DFT results

Calculations on Ta$_3$Nb$_3$AsP$_5$ in Cm with PET-OMat-S (machine-learned potential) yield a volume of 16.3 Å³ per atom. With PBEsol, we obtain for Hf3ZrO8 in P1 a volume of 11.4 Å³ per atom. Calculations on ordered InP$_{0.25}$As$_{0.75}$ in Pmm2 with PET-OMat-S (machine-learned potential) yield a volume of 28.8 Å³ per atom. With PET-OMat-S (machine-learned potential), we obtain for SiGe$_4$C$_3$ in P$\bar{4}$3m a volume of 14.5 Å³ per atom. With PBEsol, we obtain for CoNi$_2$Si$_6$ in P$\bar{3}$m1 a volume of 12.7 Å³ per atom. With PET-OMat-S (machine-learned potential), we obtain for HfTaNbC$_3$ in Imm2 a volume of 11.7 Å³ per atom. With PET-OMat-S (machine-learned potential), we obtain for Fe$_6$Co$_4$NiPt in C2/m a volume of 12.0 Å³ per atom. Calculations on ordered Hf$_{0.5}$Zr$_{0.5}$O$_2$ in P$\bar{4}$2$_1$m with PET-OMat-S (machine-learned potential) yield a volume of 12.9 Å³ per atom. With SevenNet-0 (machine-learned potential), we obtain for KAlMo2O8 in P-3m1 a volume of 16.9 Å³ per atom. Calculations on Na$_3$BaSr$_2$P$_3$ in Amm2 with r2SCAN+SOC yield a volume of 26.4 Å³ per atom. With PET-OMat-S (machine-learned potential), we obtain for ordered HgTe$_{0.75}$S$_{0.25}$ in P$\bar{4}$3m a volume of 34.3 Å³ per atom. With PBEsol, we obtain for Ga$_2$NAs in C2/m a volume of 16.7 Å³ per atom. With PW91, we obtain for InBN2 in P3m1 a volume of 10.9 Å³ per atom. With PW91, we obtain for rock-salt PbS a volume of 27.0 Å³ per atom. When it is measured, the volume is 25.91 Å³/atom (150 K, diffraction). Calculations on ScGeSbTe$_4$ in R3m with rev-vdW-DF2 yield a volume of 29.8 Å³ per atom. Calculations on ordered Zn$_{0.25}$Cd$_{0.75}$O in P$\bar{4}$3m with MACE-MPA-0+D3(BJ) (machine-learned potential) yield a volume of 15.3 Å³ per atom.